Simulation summary

r²SCAN+rVV10 gives SnZn8S8Cl4 (space group #111) a volume of 21.5 Å³/atom.
r2SCAN gives a (102)-oriented intermetallic LaPdGa6 surface (space group #123) a surface energy of 0.96 J/m2.
r2SCAN predicts that a (10-13)-oriented InSiAsO6 surface (space group #163) (remark: may be polar) has a surface energy of 1.35 J/m2.
HSE06 gives BiNaSiO5 (space group #33) a theoretical least direct gap of 2.88 eV.
r2SCAN predicts that sodium tungstate (space group #227) has a mean surface energy of the equilibrium shape of 0.58 J/m², a flatness of the equilibrium shape of 1, an elongation of the equilibrium shape of 1, a sphericity of the equilibrium shape of 0.92 and a formation energy of a 5 nm particle of -2.276 eV per atom.
r²SCAN+rVV10 predicts that Tl2GeSiTe4 (space group #121) has a density of 6.74 g/cm³, an energy above competing phases of 30 meV/atom, a cohesive energy of 3.12 eV/atom and a states at Fermi level of 0.06 per eV per atom.
r²SCAN+rVV10 gives ThY2KSb2Te2 (space group #166) a mean surface energy of the equilibrium shape of 0.57 J/m², a flatness of the equilibrium shape of 1.29, an elongation of the equilibrium shape of 1, a sphericity of the equilibrium shape of 0.84 and a formation energy of a 5 nm particle of -1.278 eV per atom.
r²SCAN+rVV10 predicts that InSCl (space group #160) has a formation energy of -1.07 eV/atom.
r2SCAN gives KCuHfSe3 (space group P21/m) a theoretical band gap of 0.75 eV. In experiments on KCuHfSe3 (P21/m), the band gap is 1.3 eV (powder, diffuse reflectance).
r2SCAN predicts that BeMgLaPN4 (space group #1) (gap: HSE06, wavelength: 589, thickness: 500) has a theoretical Kane energy of the transition across the least direct gap of 0.04 eV.
HSE06 gives HfPO3N (space group #76) a theoretical least direct gap of 5.03 eV and a theoretical band gap with spin-orbit coupling of 4.94 eV.
r2SCAN gives Ni2CoGa (space group I4/mmm) a volume of 11.2 Å³/atom.